DFT results

formula	space group	functional	result	lab value
strontium sulfide SrS2	Immm, #71	r²SCAN+rVV10	⟨q_Bader⟩(Sr) 1.56 e; ⟨q_Bader⟩(S) -0.78 e	-
cesium indium fluoride Cs3In2F9	P-3m1, #164	r2SCAN meta-GGA	⟨q_Bader⟩(Cs) 0.93 e; ⟨q_Bader⟩(In) 2.16 e; ⟨q_Bader⟩(F) -0.79 e	-
Y4Bi3P	Cmmm	r²SCAN+rVV10	unscreened Drude ħω_p 2.09 eV; minimum unscreened plasma energy over polarizations 1.96 eV; first (lowest) plasmon energy 15.00 eV; αs (opaque sample) 60 %; daylight transmittance of a 10 nm film 40 %; spectral width of the hyperbolic regime 0.00 eV	-
MgCO3	P321, #150	r²SCAN shifted to the HSE06 gap	refractive index at 589 nm (E ⊥ c) 1.71; refractive index along the c axis at 589 nm 1.51	MgCO3 (R-3c): refractive index = 1.7 (powder, at 589 nm, in the basal plane, grain immersion in white light); MgCO3 (trigonal, R-3c): refractive index = 1.515 (at 589 nm, along c, 298 K)